DFT results

Rb2HCl (No. 123)
functional: PBEsol
GH: 8.49 GPa
Young's modulus (Voigt–Reuss–Hill average): 21.42 GPa
frequency of the highest optical mode at Γ in the computed cell: 415.0 cm-1
formation energy referenced to the Fm-3m phases of RbCl and RbH: 26.61 meV/atom
Poisson's ratio (Voigt–Reuss–Hill average): 0.262
longitudinal sound velocity vl (polycrystalline): 3.134 km/s

Cs3H2F (Immm), -0.75% biaxial strain in the (001) plane
functional: PBEsol+D3(BJ)
E_strained − E_unstrained: 0.317 meV/atom
mean in-plane normal stress in the tension-positive convention: -0.262 GPa

Au5Ta (No. 12), at 3 GPa
functional: r2SCAN
atomic volume: 17.3 Å³/atom

TiMoGe2Si2 (Amm2), -2% uniaxial strain along [001]
functional: CHGNet 0.3.0 (machine-learned potential)
remark: without LO-TO splitting
highest-frequency Γ mode without LO–TO splitting: 256 cm-1

NiLi7 (Fm-3m), on the lattice of NiAg7
functional: HSE06
spin polarization around the Fermi energy: -18.46 %
largest on-site spin moment: 0.891 μB

Ta4Pt (I4/m)
functional: PET-OMat-S (machine-learned potential)
elastic modulus C44: 70.95 GPa
Poisson's ratio (Voigt–Reuss–Hill average): 0.354
longitudinal sound velocity vl (polycrystalline): 4.149 km/s
polycrystalline transverse sound velocity: 1.972 km/s
Debye temperature (elastic): 253.8 K

AlNiZr (No. 194)
functional: SCAN+rVV10
atomic volume: 15.6 Å³/atom

Mg2Na2SbP (No. 129), 2 + 2 superlattice
functional: CAM-B3LYP
calculated Eg: 4.32 eV

TiHf3Se5Te3 (No. 156), at 8 GPa
functional: r²SCAN+rVV10
atomic volume: 22.6 Å³/atom

WVSi2C4 (No. 156)
functional: MACE-MPA-0 (machine-learned potential)
bulk modulus B: 189 GPa

ZnCd2MgTe4 (No. 25)
functional: r2SCAN
atomic volume: 33.1 Å³/atom

beta-TeO3, +3% uniaxial strain along [0001]
functional: OFR2
atomic volume: 11.6 Å³/atom
measured: unstrained TeO3 (R-3c): volume 11.27 Å³/atom (diffraction)